First-principles data

## K2TeO3 (P-3)
r²SCAN results
average volume per atom: 20.1 Å³ per atom
expt.: volume = 20.11 Å³/atom (diffraction)

## Y₁₀Ge₃Si₃ (P6̄2m, no. 189)
r²SCAN results
crystal density: 4.95 g/cm3
energy above the convex hull of competing phases: 0 meV atom⁻¹
cohesive energy: 5.03 eV atom⁻¹
DOS(E_F): 0.50 per eV per atom

## Na4MgSi2Se6 (C2), neutral Se vacancy
r²SCAN results
vacancy-induced Δμ_tot: 0.00 Bohr magnetons

## Rh₂Al (Pnma, no. 62)
r²SCAN results
formation energy E_f of the most favorable swap defect between two different elements: 1.34 eV

## ThGe₂ (Cmmm, no. 65)
r²SCAN results
modulus of rigidity (G): 55 GPa
Young's modulus (Y): 138 GPa

## AgFeMo2O8 (C2/m), neutral O vacancy, O-rich
r²SCAN+rVV10 results
ΔE_f: 3.65 eV

## CaTm2O4 (Cmcm)
the study of doping limits (r²SCAN, against HSE06's band edges) results
n-type pinning energy below the CBM: -0.02 eV
p-type doping limit relative to the valence band maximum: 1.54 eV

## PbCd₁₆Zn₁₅Se₃₂ (I4̄m2, no. 119)
HSE06 results
formation enthalpy: -0.78 eV atom⁻¹

## Mg9Si5 (P63/m)
r²SCAN results
bulk modulus B_0: 62 GPa

## Cd₄Ta₂O₉ (P3̄c1, no. 165)
r²SCAN results
crystal density: 8.13 g/cm3
energy above the convex hull of competing phases: 8 meV atom⁻¹
cohesive energy: 5.21 eV atom⁻¹

## Fe₂TiO₅ (P1̄, no. 2)
r²SCAN results
crystal density: 4.37 g/cm3
energy above the convex hull of competing phases: 98 meV atom⁻¹
cohesive energy: 5.73 eV atom⁻¹
expt.: Fe2TiO5 (pseudobrookite, Cmcm): density = 4.406 g/cm³ (X-ray)

## (010)-oriented Y₃Au₄Al₇ surface (Immm, no. 71)
r²SCAN results
workfunction: 4.03 eV